{"compound": "1T-SnSe2", "space_group": "P-3m1", "method": "PBE+rVV10L", "remark": "doubtful: it includes the strain energy of another functional's geometry", "ΔEf [eV per atom]": -0.36, "experiment": "formation enthalpy = -120 kJ/mol (298 K, thermochemical tables)"}
{"compound": "BaAgNiP2", "space_group": "I-4m2", "system": "(100) surface, 6.2 Å film", "method": "DFT-PBEsol", "workfunction [eV]": 3.30}
{"compound": "γ-Si3N4", "method": "DFT-PBEsol", "computed bandgap energy [eV]": 3.28, "experiment": "band gap = 4.8 eV (c (cubic))"}
{"compound": "ordered AlSe0.5S0.5(100) slab", "space_group": "Pmn21", "system": "7.5 Å film", "method": "PBE0@PBE", "computed bandgap energy [eV]": 3.00}
{"compound": "MoO3", "system": "sheet", "method": "HSEsol", "electron affinity (EA) [eV]": 6.50}
{"compound": "3R-NbS2", "system": "isolated sheet, 1 layer", "method": "PBE+D3(BJ)", "energy of cleavage [J m-2]": 0.55}
{"compound": "RbGeCl3(100) slab", "space_group": "P21/m", "system": "10.9 Å film", "method": "PBE+D3(BJ)", "electron affinity (EA) [eV]": 1.93}
{"compound": "SnSSe", "space_group": "P63mc", "method": "PET-OMat-S+D3(BJ) (machine-learned potential)", "cell volume per atom [Å³ per atom]": 24.2}
{"compound": "beta1-AlCu3(110) slab", "space_group": "Fm-3m", "system": "8.3 Å film", "method": "DFT-PBE", "electronic DOS in a window of about ±0.2 eV centered on the Fermi energy [states/eV per atom]": 0.355}
{"compound": "Zr2HfCN2", "space_group": "P-3m1", "method": "AM05", "electronic DOS in a window of about ±0.4 eV centered on the Fermi energy [states/eV per atom]": 0.290}
{"compound": "AgAu", "space_group": "R-3m", "method": "PET-OMAD-S (machine-learned potential)", "ΔEf [eV per atom]": -0.04, "experiment": "Ag0.5Au0.5 (alloy, Fm-3m): formation enthalpy = -0.0412 eV/atom (solid solution)"}
{"compound": "hexagonal WSi2", "method": "PBE0", "computed bandgap energy [eV]": 1.07, "experiment": "WSi2 (hexagonal, P6222): band gap = 0.4 eV (film, from temperature dependence of resistivity, resistivity versus temperature)"}
{"compound": "InSe", "space_group": "R3m", "system": "sheet, 3 layers", "method": "PBE+D3(BJ)", "electron affinity (EA) [eV]": 4.66, "experiment": "InSe (layered, R3m): electron affinity = 4.45 eV (few layers)"}
{"compound": "B2 AlRu(110) slab", "space_group": "Pm-3m", "system": "10.5 Å film", "method": "PET-MAD-S 1.6 (machine-learned potential)", "surface energy γ [J m-2]": 2.46}
{"compound": "CeZnSbO", "space_group": "P4/nmm", "method": "PET-OMat-S (machine-learned potential)", "cell volume per atom [Å³ per atom]": 20.6}
{"compound": "ordered Sn0.5Ge2Si0.5N4", "space_group": "C2/m", "method": "MACE-MPA-0 (machine-learned potential)", "G_VRH [GPa]": 135.7, "E_Hill [GPa]": 330.6, "Hill-averaged Poisson ratio": 0.218, "empirically predicted hardness HV [GPa]": 20.49}
{"compound": "Ti3CN2", "space_group": "P-1", "system": "fluorine on the nitrogen site (FN) (site 3 of 3), 1 in 12", "method": "DFT (LDA)", "remark": "doubtful: it includes the strain energy of another functional's geometry", "substitution energy E_sub [eV]": -0.33}
{"compound": "CoWP", "space_group": "Pnma", "method": "DFT-PBEsol", "cell volume per atom [Å³ per atom]": 11.8}
{"compound": "ordered Mg0.2Cd0.8Se", "space_group": "I-4m2", "method": "DFT-PBEsol", "ΔEf [eV per atom]": -0.69}
{"compound": "Sc3Al2N5", "space_group": "C2/m", "system": "(100) surface, 13.9 Å film", "method": "vdW-DF-C09", "electron affinity (EA) [eV]": 3.62}
{"compound": "Si6CGe5", "space_group": "P3m1", "system": "vanadium on the silicon site (site 6 of 6), 1 in 18", "method": "DFT-PBE", "electronic DOS in a window of about ±0.4 eV centered on the Fermi energy [states/eV per atom]": 0.151, "spin polarization near EF [%]": 35.00, "total spin magnetic moment of the cell [Bohr magnetons]": 1.26, "max. atomic spin moment ms [Bohr magnetons]": 1.488}
{"compound": "zinc-blende BP(110) slab", "space_group": "F-43m", "system": "4.8 Å film", "method": "DFT-PBE", "mean nearest-neighbor separation [Å]": 1.929, "z_max − z_min of the slab's atomic positions [Å]": 3.542, "shortest interatomic distance [Å]": 1.921}
{"compound": "Ga3In3Sb2As4(010) slab", "space_group": "Cm", "system": "6.4 Å film", "method": "PBEsol0", "ionisation energy [eV]": 5.24}
{"compound": "PbS", "space_group": "I4/mmm", "system": "neutral sulfur vacancy (VS), under +2.25% of biaxial strain in the (001) plane, 32-atom cell", "method": "DFT-PBE", "average outward displacement of the defect's nearest neighbors [Å]": -0.026, "displacement d_max of the most displaced host atom [Å]": 0.045}